Calculated properties

| Formula | Space group | Theory | Result | expt. |
|---|---|---|---|---|
| calcium diantimonide | P21/m | MS0 | calculated band gap 0.00 eV | band gap 0 eV (a metal, no gap) |
| Al2Ga2S5Se | C2 | HSE | lowest optical phonon at the zone centre (negative if imaginary) 84.55 cm⁻¹ | - |